Computed values

At the PET-OMAD-S (machine-learned potential) level, orthorhombic GeSb₂Se₂Te₂ [Pmm2, No. 25] shows a lowest optical-branch frequency at the BZ center (negative for an imaginary mode) of -96.87 cm^-1.
At the DFT-PBEsol level, tetragonal HfTiCN [P4/mmm, No. 123] shows a volume of 10.7 Å³ per atom.
At the PET-OMAD-S (machine-learned potential) level, Ti2Nb2CN3 [Pmmm] (-1% biaxial strain in the (100) plane) shows a strain energy of 3.290 meV atom⁻¹ and a mean biaxial stress (tension positive) of -5.317 GPa.
According to PET-MAD-S 1.6 (machine-learned potential), trigonal ordered GaP₀.₅As₀.₅ [P3m1, No. 156] (P3m1 ordered phase, 33% dissimilar pairs) has a ΔH_f of -0.47 eV atom⁻¹.
According to PET-OMat-S (machine-learned potential), L12 PtNi₃ [Pm3̄m, No. 221] (pressurized to 6 GPa) (remark: without LO-TO splitting) has a highest Γ-point phonon frequency of 271 cm^-1.
At the MACE-MPA-0 (machine-learned potential) level, trigonal ordered Mg₀.₂₅Zn₀.₇₅S₀.₇₅Te₀.₂₅ [P3m1, No. 156] shows a volume of 23.1 Å³ per atom.
According to PET-MAD-S 1.6 (machine-learned potential), trigonal titanium tantalum nitride TiTaN₂ [P3m1, No. 156] (+1.6% isotropic strain within the (0001) plane) has a strain energy of 5.795 meV atom⁻¹ and a mean biaxial stress (tension positive) of 4.521 GPa.
At the rigid-ion Morse (force field) level, rhombohedral magnesium calcium oxide MgCaO₂ [R3̄m, No. 166] (+1% isotropic strain within the (112̄0) plane) shows a volume of 11.7 Å³ per atom.
Measurements on unstrained ZrSb2 (Pnnm) find a volume of 24.13 Å³/atom (diffraction). At the DFT-PBE level, ZrSb2 [Fddd] (-1.5% biaxial strain in the (100) plane) shows a volume of 23.1 Å³ per atom.
At the DFT-PBE level, Zr2Ag [I4/mmm] (+2% uniaxial strain along [100], other dimensions held) shows a density of states N(E) averaged over approximately E_F ± 0.2 eV of 0.617 states/eV per atom, an average Fermi velocity of 4.005 10⁵ m/s, a strain energy of 3.771 meV atom⁻¹ and a σ (uniaxial, tension positive) of 2.921 GPa.
According to DFT-PBE, orthorhombic molybdenum iron phosphide MoFeP [Pnma, No. 62] has a highest spin moment of any atom of 0.000 Bohr magnetons.
According to PBE+D3(BJ), orthorhombic AlB₃As₄ [Imm2, No. 44] (remark: doubtful) has a density of states N(E) averaged over approximately E_F ± 0.2 eV of 0.060 states/eV per atom.
At the DFT-r2SCAN level, a sheet of MnBi2Te4 (+1.6% biaxial strain in its plane) shows a net magnetization of 0.71 Bohr magnetons per atom.
According to WC, tetragonal CaReSbBi [I4/mmm, No. 139] has a density of states N(E) averaged over approximately E_F ± 0.2 eV of 0.701 states/eV per atom.
At the DFT-PBE level, monoclinic niobium vanadium oxide NbVO₅ [Cm, No. 8] shows a directional harmonic mean hole mass ⟨1/m_h*⟩⁻¹ of 2.276 m_e.
According to rev-vdW-DF2, VSnPtSe6 [P3m1] (+2% biaxial strain in the (0001) plane, other dimensions held) has a net magnetization of 0.14 Bohr magnetons per atom.
According to DFT-PBEsol, rhombohedral ordered Ga₀.₅Al₀.₅Sb₀.₂₅As₀.₇₅ [R3m, No. 160] (+1.5% isotropic strain within the (112̄0) plane) has a strain along the (112̄0) plane normal of -0.841 %.
Measurements on unstrained LiAlO2 (α, NaHF2 type, R-3m) find a = 2.801, c = 14.214 Å. Measurements on unstrained LiAlO2 (α, R-3m) find a density of 3.401 g/cm³. According to DFT-PBEsol, α-LiAlO₂ [R3̄m, No. 166] (+1.2% isotropic strain within the (0001) plane) has a lattice parameter along the a axis of 2.837 Å, a unit-cell edge length c of 14.14 Å, a ρ of 3.331 g/cm³, an average nearest-neighbour interatomic distance of 1.975 Å, a shortest O nearest-neighbour distance of 1.927 Å and a longest O–X distance (X = first-shell neighbor) of 2.117 Å.
At the DFT-PBE level, rhombohedral manganese sulfide MnS [R3̄m, No. 166] (-0.75% isotropic strain within the (0001) plane) shows a strain along the (0001) plane normal of 0.631 %.
Measurements on BP (F-43m) find a shear modulus of 157 GPa (polycrystal, derived from nanoindentation modulus and X-ray bulk modulus) and a Young's modulus of 324 GPa. At the PBE+D3(BJ) level, rhombohedral BP [R3̄m, No. 166] shows a G_Hill of 164.0 GPa, an isotropic Young's modulus in the Voigt–Reuss–Hill (VRH) scheme of 371.5 GPa, an elastic constant C11 of 413.6 GPa, an elastic constant C12 of 66.37 GPa and an elastic constant C13 of 35.47 GPa.
At the vdW-DF-cx level, anti-Th3P4-type La₄Bi₃ (remark: doubtful: it includes the strain energy of another functional's geometry) shows a ΔH_f of -0.93 eV atom⁻¹.
At the PET-OMat-S (machine-learned potential) level, tetragonal Ir-Co-Al compound IrCo₂Al [P4/mmm, No. 123] shows a G_Hill of 101.7 GPa, an isotropic Young's modulus in the Voigt–Reuss–Hill (VRH) scheme of 259.2 GPa, an elastic constant C11 of 312.0 GPa, an elastic constant C12 of 74.61 GPa, an elastic constant C13 of 178.1 GPa and an elastic constant C33 of 249.4 GPa.
According to DFT-PBEsol, orthorhombic tungsten chromium oxide WCr₃O₈ [Cmmm, No. 65] (-1.6% isotropic strain within the (001) plane) has a volume of 9.8 Å³ per atom.
At the DFT-PBE level, orthorhombic BaFeSTe [Pmm2, No. 25] (remark: doubtful: it includes the strain energy of another functional's geometry) shows a ΔH_f of -0.84 eV atom⁻¹.
At the DFT (LDA) level, hexagonal beryllium hafnium aluminum antimonide Be₂Hf₂AlSb [P6̄m2, No. 187] (+0.8% isotropic strain within the (0001) plane) shows a lattice parameter along the a axis of 3.947 Å, a unit-cell edge length c of 7.014 Å, a ρ of 9.189 g/cm³, an average nearest-neighbour interatomic distance of 2.464 Å, a shortest Hf nearest-neighbour distance of 2.834 Å and a longest Hf–X distance (X = first-shell neighbor) of 2.918 Å.
In the lab, unstrained SiC (3C, F-43m) shows a density of 3.211 g/cm³. At the DFT-PBEsol level, 3C-SiC (-2% isotropic strain within the (001) plane) shows a ρ of 3.303 g/cm³, an average nearest-neighbour interatomic distance of 1.871 Å, a shortest Si nearest-neighbour distance of 1.871 Å, a longest Si–X distance (X = first-shell neighbor) of 1.871 Å and a strain along the (001) plane normal of 1.372 %.
Measurements on Ti2AlC (MAX phase, P63/mmc) at ambient pressure find a band gap of 0 eV (a metal, no gap). According to LDA (VWN), Ti₂AlC MAX phase [P6₃/mmc, No. 194] (pressurized to 3 GPa) has a computed electronic band gap of 0.00 eV.
According to PBE+D3(BJ), trigonal Au-Ag-In compound Au₃Ag₄In₅ [P3m1, No. 156] (-0.5% isotropic strain within the (0001) plane) has a density of states N(E) averaged over approximately E_F ± 0.4 eV of 0.337 states/eV per atom, a strain energy of 0.381 meV atom⁻¹ and a mean biaxial stress (tension positive) of -0.635 GPa.
According to DFT-PBE, cubic ordered Cs₀.₅Rb₀.₅Au [Fm3̄m, No. 225] has a lattice parameter along the a axis of 8.594 Å, a ρ of 6.407 g/cm³ and an average nearest-neighbour interatomic distance of 3.721 Å.
At the DFT-PBE level, orthorhombic ordered CuIn₀.₅Ga₀.₅O₂ [Pmma, No. 51] shows a lattice parameter along the a axis of 11.62 Å, a cell length b of 3.187 Å, a unit-cell edge length c of 5.554 Å, a ρ of 6.065 g/cm³, an average nearest-neighbour interatomic distance of 1.921 Å and a shortest Cu nearest-neighbour distance of 1.862 Å.
At the DFT (LDA) level, tetragonal calcium manganese oxide CaMnO₂ [I4₁/amd, No. 141] shows an average electron effective mass of 0.96 m_e.
According to DFT-PBEsol, rhombohedral indium gallium aluminum antimonide In₃GaAl₃Sb₇ [R3m, No. 160] has a computed electronic band gap of 0.00 eV.